Computed values

We ran DFT (PBE) on PtW [P4/mmm, No. 123] (under uniaxial strain of -1.5% in the [110] direction) (remark: without LO-TO splitting) and found that its highest-frequency Γ mode without LO–TO splitting is 160 cm-1.
When Mg3ZnO4 [R-3m] (-0.5% uniaxial strain along [11-20]) is calculated with MACE-MPA-0 (machine-learned potential) (remark: without LO-TO splitting), the highest-frequency Γ mode without LO–TO splitting is 581 cm-1.
When Zr₂SiN₄ [Pm, No. 6] is calculated with PET-OMAD-S (machine-learned potential) (remark: without LO-TO splitting), the highest-frequency Γ mode without LO–TO splitting is 929 cm-1.
We ran DFT (PBE) on ZnCdSeTe [P3m1, No. 156] (-4.5% strain along the [11̄00] axis, no transverse cell relaxation) (remark: without LO-TO splitting) and found that its highest-frequency Γ mode without LO–TO splitting is 206 cm-1.
When MoTa2 [P-3m1] (on the lattice of NbTa2) is calculated with DFT (PBE) (remark: without LO-TO splitting), the highest-frequency Γ mode without LO–TO splitting is 174 cm-1.
When Hg₃SSeTe [P3m1, No. 156] is calculated with PET-MAD-S 1.6 (machine-learned potential) (remark: without LO-TO splitting), the highest-frequency Γ mode without LO–TO splitting is 245 cm-1.
We ran DFT (PBE) on ordered GaP₀.₅Sb₀.₅ [P3m1, No. 156] (remark: without LO-TO splitting) and found that its highest-frequency Γ mode without LO–TO splitting is 325 cm-1.
We ran DFT (PBEsol) on ordered Mg₀.₅Zn₀.₅O [P4̄m2, No. 115] ([110], [001] shear strain component = +5.4%) (remark: without LO-TO splitting) and found that its highest-frequency Γ mode without LO–TO splitting is 602 cm-1.
When MoHgCsS₄ [F4̄3m, No. 216] is calculated with DFT (PBEsol) (remark: without LO-TO splitting), the highest-frequency Γ mode without LO–TO splitting is 455 cm-1.
We ran SevenNet-0+D3(BJ) (machine-learned potential) on ordered GaSe₀.₇₅S₀.₂₅ [P3m1, No. 156] (remark: without LO-TO splitting) and found that its highest-frequency Γ mode without LO–TO splitting is 295 cm-1. In experiments on GaSe0.75S0.25 (alloy, P-6m2), the highest zone-centre phonon is 324.9 cm⁻¹ (300 K, Raman scattering).
We ran DFT (PBEsol) on AlGa₂Sb₃ [P3m1, No. 156] (ε_biax = +2% in the (101̄0) plane, all other strains zero) (remark: without LO-TO splitting) and found that its highest-frequency Γ mode without LO–TO splitting is 306 cm-1.
We ran rVV10 on AlPbSiH [P3m1, No. 156] (remark: without LO-TO splitting) and found that its highest-frequency Γ mode without LO–TO splitting is 1344 cm-1.
We ran DFT (PBEsol) on a free-standing 2D crystal of TiGePTe₂ (in-plane εxx = εyy = -2%) (remark: without LO-TO splitting) and found that its highest-frequency Γ mode without LO–TO splitting is 309 cm-1.
When hcp Sc [P63/mmc] (at 1.5 GPa) is calculated with DFT (PBE) (remark: without LO-TO splitting), the highest-frequency Γ mode without LO–TO splitting is 235 cm-1. When Sc (P63/mmc) at ambient pressure is measured, the highest zone-centre phonon is 230.5 cm⁻¹ (inelastic neutron scattering).
We ran SevenNet-0 (machine-learned potential) on InSc₃YN₅ [R3m, No. 160] (remark: without LO-TO splitting) and found that its highest-frequency Γ mode without LO–TO splitting is 622 cm-1.
We ran MACE-MPA-0 (machine-learned potential) on sudburyite (PdSb) [P63/mmc] (+4.5% biaxial strain in the (10-10) plane) (remark: without LO-TO splitting) and found that its highest-frequency Γ mode without LO–TO splitting is 144 cm-1.